DFT results

r2SCAN+rVV10 predicts that 3R-MoSSe has a calculated band gap of 0.77 eV. Experiment gives MoSSe (P3m1) a band gap of 1.96 eV (film, 1 layer, 13 K, scanning tunnelling spectroscopy).

PBE+SOC predicts that C<sub>4</sub>MoSi<sub>2</sub>W in P3m1, trigonal (1 + 1 superlattice) has a calculated band gap of 0.00 eV.

HSE06@PBE gives SnSi2GeO8 in P-4m2 (1 + 1 superlattice) a calculated band gap of 5.31 eV.

PBE+D3 gives a two-dimensional structure of GaInSe<sub>2</sub> (two layers, turned 180°, Se over Ga) a calculated band gap of 1.03 eV.

DFT-PBEsol predicts that tetragonal BTO in P4mm, tetragonal has a calculated band gap of 1.78 eV. In experiments on it, the band gap is 3.3 eV (tetragonal).

WC gives AlBN2 in P3m1 a calculated band gap of 4.09 eV.

DFT-PBEsol predicts that Zr2SO in P-6m2 has a calculated band gap of 0.00 eV.

DFT (LDA) predicts that a two-dimensional structure of MoSe<sub>2</sub> (molybdenum diselenide) (two layers, turned 180°, Se over a hollow) has a calculated band gap of 1.13 eV.

HSEsol gives a sheet of ZrSeTe (two layers, parallel, Te over a hollow) a calculated band gap of 0.58 eV.

DFT-r2SCAN gives Cd<sub>3</sub>S<sub>2</sub>SeTeZn in Pm, monoclinic (1 + 1 superlattice) a calculated band gap of 0.49 eV.

DFT-PBEsol gives wurtzite cadmium telluride a calculated band gap of 0.51 eV. Experimentally, CdTe (P63mc) has a band gap of 1.47 eV (film, UV-Vis absorption).

DFT-r2SCAN predicts that Al<sub>4</sub>As<sub>4</sub>BiIn<sub>2</sub>P in P3m1, trigonal (2 + 2 superlattice) has a calculated band gap of 0.00 eV.

DFT-HSE06 predicts that KLaHf2O6 in Pmm2 has a calculated band gap of 5.15 eV.

HSE06@PBE predicts that cubic KTO has a calculated band gap of 3.86 eV. When KTaO3 (Pm-3m) is measured, the band gap is 3.62 eV (perovskite, cubic, 286 K, second of two analyses, Faraday effect).

HSE03 gives a two-dimensional structure of Se<sub>2</sub>SnZn (two layers, parallel, Se over Se) a calculated band gap of 0.97 eV.

PBEsol+D3 predicts that a two-dimensional structure of InTe (indium monotelluride) (two layers, parallel, Te over a hollow) has a calculated band gap of 0.98 eV.

DFT-r2SCAN predicts that a sheet of GeSb2Se4 has a calculated band gap of 0.29 eV.

DFT-HSE06 gives Ge<sub>4</sub>PbSi<sub>2</sub>Sn in P3m1, trigonal (1 + 1 superlattice) a calculated band gap of 0.00 eV.

DFT-HSE06 gives NbO<sub>8</sub>Sc<sub>2</sub>Ta in Pmmm, orthorhombic (1 + 1 superlattice) a calculated band gap of 3.56 eV.

DFT (LDA) predicts that a two-dimensional structure of Ge<sub>2</sub>SbScSe<sub>5</sub> (two layers, turned 180°, Se over a deeper Se) has a calculated band gap of 0.00 eV.

HSE06@PBE gives B<sub>2</sub>GaInP<sub>2</sub>Sb<sub>2</sub> in P3m1, trigonal (1 + 1 superlattice) a calculated band gap of 0.88 eV.

DFT-r2SCAN predicts that monteponite (cadmium(II) oxide) (remark: doubtful: so small a gap may close between the k-points) has a calculated band gap of 0.04 eV. Measurements on it find a band gap of 0.84 eV (100 K, thermoreflectance).

DFT-HSE06 gives Ge<sub>3</sub>Si<sub>2</sub>Sn in Imm2, orthorhombic a calculated band gap of 0.81 eV.

LAK gives a sheet of Bi2Se2Te (two layers, turned 180°, Se over Bi) a calculated band gap of 1.29 eV.

HSE06@PBE predicts that AsGePZn in P-4, tetragonal (2 + 2 superlattice) has a calculated band gap of 1.63 eV.

DFT-PBEsol predicts that CdMg<sub>3</sub>S<sub>2</sub>Se<sub>2</sub> in Pm, monoclinic (2 + 2 superlattice) has a calculated band gap of 1.97 eV.

DFT-r2SCAN gives CsHfLaO<sub>6</sub>Zr in Cm, monoclinic (1 + 1 superlattice) a calculated band gap of 3.59 eV.

TASK gives Be<sub>4</sub>Br<sub>6</sub>ClI in Pm, monoclinic (1 + 1 superlattice) a calculated band gap of 6.95 eV.

DFT-r2SCAN gives Li<sub>2</sub>NbO<sub>6</sub>Ta in R3, rhombohedral (1 + 1 superlattice) a calculated band gap of 3.96 eV.

DFT (LDA) gives PdRh in Pmmm, orthorhombic (3 + 3 superlattice) a calculated band gap of 0.00 eV.

HSE06@PBE gives Mg<sub>3</sub>SSe<sub>5</sub>Zn<sub>3</sub> in Cm, monoclinic (2 + 2 superlattice) a calculated band gap of 2.75 eV.

SCAN predicts that a two-dimensional structure of GaS (gallium(II) sulfide) (two layers, parallel, S over S) has a calculated band gap of 2.55 eV.